First-principles data

PBEsol gives rock salt strontium sulphide in Fm-3m a volume of 27 Å³ per atom. Experiment gives SrS (Fm-3m) a volume of 27.27 Å³/atom (diffraction).